HSE06@PBE gives ordered CdS0.625Se0.375 (space group Pm) (+1% uniaxial strain along [001]) a computed smallest direct gap of 1.745 eV. PBE+D3(BJ) predicts that rock-salt KBr (at 4 GPa) has a computed smallest direct gap of 4.988 eV. In the lab, KBr (Fm-3m) at ambient pressure shows a band gap of 7.4 eV. DFT-HSE06 predicts that Cd2Zn3S4Se (space group R3m) (at 0.5 GPa) has a computed smallest direct gap of 2.366 eV. PBE0@PBE predicts that monoclinic Ba2BiTaO6 has a computed smallest direct gap of 4.326 eV. In experiments on Ba2BiTaO6 (R-3), the band gap is 3.2 eV (film, 40 nm, optical absorption). DFT-HSE06 predicts that w-BN has a computed smallest direct gap of 9.899 eV. In experiments on BN (hexagonal (layered), P63/mmc), the smallest direct gap is 6.42 eV (film, 300 K, photocurrent excitation spectroscopy). HSE06@PBE predicts that In2GaAlS6 (space group P-6m2) has a computed smallest direct gap of 1.206 eV. GW (G₀W₀@PBE) gives 1T-HfS2 (space group P-3m1) a computed smallest direct gap of 2.706 eV. HSE06@PBE gives ordered CdS0.5Se0.5 (space group P3m1) (-1% biaxial strain in the (0001) plane) a computed smallest direct gap of 1.421 eV. DFT-r2SCAN gives In3Ga3Al2N8 (space group Cm) (+3% biaxial strain in the (100) plane) a computed smallest direct gap of 1.096 eV. DFT-r2SCAN gives cubic pyrochlore Ca2Nb2O7 a computed smallest direct gap of 1.957 eV. DFT-PBE gives In2GaAlO6 (space group P-6m2) (+1% biaxial strain in the (0001) plane) a computed smallest direct gap of 2.121 eV. rev-vdW-DF2 gives a sheet of WS2 a computed smallest direct gap of 1.905 eV. HSE06@PBE gives ordered InSe0.5S0.5 (space group P3m1) (at 1.5 GPa) a computed smallest direct gap of 1.214 eV. DFT-r2SCAN predicts that anatase TiO2 (space group I41/amd) (+1% uniaxial strain along [110], other dimensions held) has a computed smallest direct gap of 2.784 eV. When unstrained TiO2 (anatase, I41/amd) is measured, the smallest direct gap is 3.5 eV. DFT-PBEsol gives PbTe (space group P63/mmc) a computed smallest direct gap of 1.028 eV. When PbTe (rocksalt, Fm-3m) is measured, the smallest direct gap is 0.32 eV (300 K). HSE03 gives neighborite (NaMgF3) (+4.5% uniaxial strain along [100]) a computed smallest direct gap of 8.780 eV.